Simulation summary

evGW0@PBEsol predicts that a two-dimensional crystal of Ca2In2S5 (two layers, parallel, S over a deeper S) has a calculated minimum direct band gap of 2.271 eV.
mBEEF predicts that Eu2Li2Te2HF [No. 11] (2 + 2 superlattice) has a net spin moment of 1.8 Bohr magnetons per atom.
PET-MAD-S 1.6 (machine-learned potential) predicts that ordered NaSrZn0.5Hg0.5Bi [No. 115] (1 + 1 superlattice) has a V/N of 31 Å³ per atom.
PET-OMat-S (machine-learned potential) gives Mn3Co [No. 59] a Hill shear modulus of 122.3 GPa, a Young's modulus (Voigt–Reuss–Hill average) of 293.2 GPa, a VRH Poisson's ratio of 0.199, a longitudinal sound velocity v_l (polycrystalline) of 6.072 km s⁻¹, a speed of sound (shear waves, polycrystal) of 3.724 km s⁻¹ and a Debye characteristic temperature from elastic data of 558.3 K.
r2SCAN+D3(BJ) gives Bi4TeSeS [No. 166] (2 + 2 superlattice) a formation energy from the elements of -0.3 eV atom⁻¹.
DFT-PBEsol gives PdCuTe2Se2 [No. 3] (2 + 2 superlattice) a DOS within ~0.4 eV of E_F of 0.521 states/eV per atom, a Hill shear modulus of 25.57 GPa, a Young's modulus (Voigt–Reuss–Hill average) of 68.53 GPa, a VRH Poisson's ratio of 0.340, a longitudinal sound velocity v_l (polycrystalline) of 3.710 km s⁻¹ and a speed of sound (shear waves, polycrystal) of 1.826 km s⁻¹.
MS2 predicts that NbVC2 [No. 123] (1 + 1 superlattice) has a formation energy from the elements of -0.4 eV atom⁻¹.
vdW-DF predicts that NbSeS [No. 156] (1 + 1 superlattice) has a DOS within ~0.4 eV of E_F of 0.563 states/eV per atom.
Measurements on Nd2O3 (P-3m1) find an ordered moment of 1.87 μB (trigonal A-type, ceramic, for Nd, 0.28 K, neutron powder diffraction). DFT (r2SCAN) gives Nd2O3 [No. 164] (remark: doubtful: the cell isn't fully relaxed) a largest on-site spin moment of 2.661 μ_B.
SCAN+rVV10 predicts that Ti3Ge [Pm-3n] has a DOS within ~0.4 eV of E_F of 1.332 states/eV per atom.
RPA@PBEsol gives MnCoPtGa [No. 216] (remark: doubtful: it includes the strain energy of another functional's geometry) a formation energy from the elements of -0.5 eV atom⁻¹.
DFT-PBEsol predicts that Fe2Pt3Co [No. 123] has a formation energy from the elements of -0.2 eV atom⁻¹.
DFT (r2SCAN) gives Sr2AgHgBi2 [P3m1] (1 + 1 superlattice) (remark: doubtful: it relaxed to a cell whose proportions differ from the given one's by over 8%) a V/N of 32 Å³ per atom.
AM05 predicts that Ti3Sb [No. 63] has a reflectance (589 nm) of 55.11 %, a 589 nm refractive index of 2.888, an extinction coefficient κ (λ = 589 nm) of 3.259, a 193 nm refractive index of 1.575 and an extinction coefficient κ (λ = 193 nm) of 2.279.
DFT-PBEsol predicts that VCrPt2 [P4/mmm] (4 + 4 superlattice) has a net spin moment of 0.2 Bohr magnetons per atom.
TM gives HfIn3 [No. 139] a DOS within ~0.4 eV of E_F of 0.328 states/eV per atom.